GdRuNiSi2 [I-4m2, no. 119] | DFT-r2SCAN | density of states within about 0.2 eV of the Fermi level 0.445 states/eV per atom | spin polarisation near the Fermi level 5.73 % | largest spin moment on one atom 6.834 μB
LuTaO4 [P-4m2] | DFT-PBEsol | volume 10.9 Å³ per atom [measured: LuTaO4 (P2/c): volume 11.92 Å³/atom (diffraction)]